Calculated properties

According to BEEF-vdW, Mn2Co2Ni3 in Cmmm, orthorhombic (remark: not the ground state) has a density of states within about 0.2 eV of the Fermi level of 0.880 states/eV per atom, a spin polarisation near the Fermi level of -23.63 % and a largest spin moment on one atom of 3.174 μB.
Experimentally, CuGaS2 (I-42d) has a = 5.351, c = 10.48 Å (diffraction) and a density of 4.35 g/cm³ (gallite, calculated from X-ray cell). At the HSE06 level, chalcopyrite CuGaS2 shows a lattice constant a of 5.360 Å, a lattice constant c of 10.52 Å, a density of 4.338 g/cm³, a mean distance to the nearest neighbour of 2.298 Å, a shortest distance from S to its first shell of neighbours of 2.290 Å and a longest distance from S to its first shell of neighbours of 2.324 Å.
According to HSEsol, LiScSe2 in P3m1, trigonal has a calculated band gap of 2.3 eV.
At the PET-MAD-S 1.6+D3(BJ) (machine-learned potential) level, SiCl3 in R-3, rhombohedral (biaxially strained by -2.4% in the (0001) plane) shows an energy relative to the unstrained cell of 2.313 meV/atom and a mean in-plane stress, positive in tension of -0.601 GPa.
At the GFN1-xTB (tight binding) level, IrNi2Si4 in R-3m, rhombohedral shows a shear modulus (Hill average) of 34.38 GPa, a Young's modulus (Hill average) of 90.55 GPa, an elastic constant C11 of 139.6 GPa, an elastic constant C12 of 68.09 GPa, an elastic constant C13 of 47.19 GPa and an elastic constant C33 of 139.0 GPa.
According to r2SCAN, PtRu2NiGe4 in Pm has a mean distance from the Ru site to its 10 nearest neighbours of 2.694 Å.
According to LDA, NbF4 in I4/mmm, tetragonal (biaxially strained by +3% in the (001) plane) has a density of states within about 0.2 eV of the Fermi level of 0.590 states/eV per atom, an energy relative to the unstrained cell of 23.93 meV/atom and a mean in-plane stress, positive in tension of 9.973 GPa.
According to SCAN, VIr4Ge3 in I4/mmm, tetragonal has a formation energy of -0.2 eV per atom.
At the PET-OMat-S (machine-learned potential) level, Cr6AlSi in P4/mmm, tetragonal shows a volume of 12 Å³ per atom.
At the PBEsol level, Sc2AuSi3 in P-6m2, hexagonal shows a formation energy of -0.7 eV per atom.
At the r2SCAN0 level, ordered RuAs1.5P0.5 in Pm, monoclinic (biaxially strained by -1.2% in the (001) plane) shows a calculated band gap of 1.7 eV.
When unstrained In6S7 (P21/m) is measured, the band gap is 0.75 eV (intrinsic dark conductivity). According to PBEsol, In6S7 in P21/m, monoclinic (biaxially strained by -2.25% in the (010) plane) has a calculated band gap of 0.0 eV.
According to r2SCAN, Mg4Bi2O in I4/mmm has a formation energy of -1.0 eV per atom.
At the revTPSS level, Y2SeO6 in I-42m, tetragonal shows a formation energy of -2.3 eV per atom.
At the LAK level, InSc4N5 in I4/m (+1.5% biaxial strain in the (001) plane) shows a hole mass (harmonic mean over directions) of 0.465 m_e, an energy relative to the unstrained cell of 5.896 meV/atom and a mean in-plane stress, positive in tension of 5.636 GPa.
According to r2SCAN, Rb2MoF6 in P-3m1, trigonal has a density of 4.271 g/cm³, a mean distance to the nearest neighbour of 2.176 Å, a lattice constant a of 6.009 Å, a lattice constant c of 4.735 Å and a mean distance from the Rb site to its 12 nearest neighbours of 3.006 Å.
According to MS-PBEl, FeTi2Ga2 in P4/mbm has a density of states within about 0.2 eV of the Fermi level of 0.571 states/eV per atom, a spin polarisation near the Fermi level of 6.30 % and a largest spin moment on one atom of 2.222 μB.
At the LDA level, ordered Ge0.75Si0.25 in P21/m, monoclinic (biaxially strained by -1% in the (001) plane) shows a lowest optical phonon at the zone centre (negative if imaginary) of 53.17 cm⁻¹.
According to PBEsol, Ce2N2Cl5 in Cmmm, orthorhombic (under 1 GPa) (remark: doubtful) has a density of states within about 0.2 eV of the Fermi level of 1.022 states/eV per atom.
According to r2SCAN-L, LaZrAgN in Cmcm, orthorhombic ((100) in-plane biaxial strain of +2%, no out-of-plane cell relaxation) has a density of states within about 0.2 eV of the Fermi level of 0.586 states/eV per atom.
According to PET-OMat-S (machine-learned potential), Zr4Ag3Pt5Sn4 in P-43m, cubic has a lowest optical phonon at the zone centre (negative if imaginary) of -47.61 cm⁻¹.
At the PBEsol level, Co2Ni3Pd3 in P2/m, monoclinic (+2% strain applied along the [010] axis) shows a density of states within about 0.2 eV of the Fermi level of 1.185 states/eV per atom, a spin polarisation near the Fermi level of -71.14 %, a largest spin moment on one atom of 1.849 μB, an energy relative to the unstrained cell of 3.236 meV/atom and a uniaxial stress, positive in tension of 3.975 GPa.
At the r2SCAN level, Nb2Ta2S7Te in Pm, monoclinic shows a calculated band gap of 0.0 eV.
At the PBEsol level, Li3NbO4 in I-42m shows a bulk modulus of 64 GPa.